DFT results

| compound | space group | system | theory | remark | result | experiment |
|---|---|---|---|---|---|---|
| cubic Ca2Sn | Fm-3m | +2% uniaxial strain along [001], other dimensions held | HSE06 hybrid DFT | - | theoretical energy band gap 1.0 eV | unstrained Ca2Sn (PbCl2 type, Pnma): band gap 0.9 eV |
| TiCr₃ | Immm | - | HSE06 hybrid DFT | - | cell volume per atom 12 Å3/atom | - |
| Cu₅In | C2/m | - | r2SCAN meta-GGA | - | cell volume per atom 13 Å3/atom | - |
| SbNO | P3₂ | - | r2SCAN meta-GGA | doubtful: two programs disagree under PBEsol | formation energy per atom -0.1 eV atom⁻¹ | - |
| ScIn3AlN5 | R3m | +1% uniaxial strain along [1-100] | HSE06 hybrid DFT | - | theoretical lowest direct bandgap 1.453 eV; total energy per atom referenced to zero strain 0.753 meV/atom; uniaxial stress (+ tensile, − compressive) 1.709 GPa | - |
| K2NiF4-type Ba₂ZrO₄ | - | - | vdW-DF | - | cell volume per atom 18 Å3/atom | volume 17.16 Å³/atom (diffraction) |
| ScZrN₂ | P4/mmm | -1% uniaxial strain along [110] | HSE06 hybrid DFT | - | theoretical energy band gap 0.0 eV | - |
| Zr4Nb4SnGe3 | Amm2 | - | DFT (PBEsol) | - | formation energy per atom -0.7 eV atom⁻¹ | - |
| W₂N | Pnnm | - | r2SCAN meta-GGA | - | density ρ 17.26 g cm⁻³; avg. NN distance rNN 2.006 Å; unit cell dimension a 4.844 Å; cell length b 5.244 Å; unit-cell parameter c 2.891 Å; average distance from the W site to its 3 nearest neighbors 2.116 Å | W2N (cubic, Fm-3m): density 17.7 g/cm³ |
| Lu₂AgC | R3̄m | - | r2SCAN+SOC | - | formation energy per atom -0.4 eV atom⁻¹ | - |
| KRbLaYTe2S2 | P2/m | - | HSE06 hybrid DFT | - | theoretical energy band gap 2.5 eV | - |
| GaB₂P₃ | P3m1 | at 16 GPa | DFT-LDA | - | cell volume per atom 12 Å3/atom | - |
| CdSiN₂ | R3̄m | - | AM05 | - | cell volume per atom 15 Å3/atom | - |
| TaSnSe2 | P-6m2 | -2.25% uniaxial strain along [1-100], other dimensions held | MACE-MPA-0 (machine-learned potential) | without LO-TO splitting | maximum zone-center phonon frequency (no LO-TO splitting) 257 cm-1 | - |
| L12 HfPt3 | Pm-3m | - | SCAN | - | formation energy per atom -1.3 eV atom⁻¹ | HfPt3 (P63/mmc): formation enthalpy -513 kJ/mol (298 K) |
| Cu₂Ge₂STe₃ | R3m | - | DFT (PBEsol) | - | min. optical phonon freq. at Γ (imag. as negative) -49.83 cm-1 | - |
| LaS₂ | C2/m | - | r2SCAN meta-GGA | without LO-TO splitting | maximum zone-center phonon frequency (no LO-TO splitting) 445 cm-1 | - |
| layered hexagonal MgMoN₂ | - | +2.25% shear strain between [0001] and [11-20] | DFT (PBEsol) | - | theoretical lowest direct bandgap 1.629 eV | - |
| BAlIn₂N₃P | Amm2 | - | AM05 | - | cell volume per atom 13 Å3/atom | - |
| SrRh₂Ge₂ | I4/mmm | - | HSE06 hybrid DFT | - | theoretical energy band gap 0.0 eV | - |
| Zr₂Cu₂GeSiAs₂ | P4̄m2 | - | HSE06 hybrid DFT | - | mean density of states in a window of roughly ±0.2 eV centred on EF 0.100 states/eV per atom | - |
| NaBaLaCl₆ | P3 | - | DFT (PBEsol) | - | C33 56.83 GPa; C44 21.97 GPa; polycrystalline Poisson's ratio ν (Hill average) 0.296; longitudinal wave velocity of the polycrystalline aggregate 3.978 km/s; isotropic aggregate VS 2.141 km/s; θD from the mean sound velocity 242.6 K | - |
| InGa₂P₃ | Cmc2₁ | +1.2% biaxial strain in the (100) plane | r2SCAN meta-GGA | - | static εr 12 | - |
| MgCdSe₂ | I4̄2d | - | PET-OMAD-S (machine-learned potential) | - | G_VRH 12.99 GPa; VRH-averaged elastic modulus E 35.82 GPa; C11 58.24 GPa; C12 44.17 GPa; C13 44.44 GPa; C33 60.10 GPa | - |
| PbHg₄S₅ | Imm2 | - | r2SCAN meta-GGA | - | harmonic average of the effective mass of holes over crystal directions 1.832 m₀ | - |
| B₄CO₄ | I4̄ | at 5 GPa | HLE17 | - | theoretical energy band gap 6.8 eV | - |
| MgZn₃O₂S₂ | Pmm2 | - | HISS | - | theoretical energy band gap 3.0 eV | - |
| CoSb2-type IrN₂ | - | -1.5% uniaxial strain along [100] | HSE06 hybrid DFT | - | theoretical lowest direct bandgap 1.860 eV; total energy per atom referenced to zero strain 5.283 meV/atom; uniaxial stress (+ tensile, − compressive) -12.65 GPa | - |
| BaCaBeSb₂ | Cmc2₁ | +0.8% biaxial strain in the (100) plane | r2SCAN meta-GGA | - | total energy per atom referenced to zero strain 0.861 meV/atom; mean in-plane normal stress in the tension-positive convention 0.566 GPa | - |
| MgP₂O₆ | P3̄1m | - | r2SCAN+D4 | - | theoretical energy band gap 7.2 eV | - |
| TiRuRhAl | P4mm | - | HSE06 hybrid DFT | - | theoretical energy band gap 0.0 eV | - |
| Ba₂NiLi | R3m | - | HSE06 hybrid DFT | - | formation energy per atom 0.1 eV atom⁻¹ | - |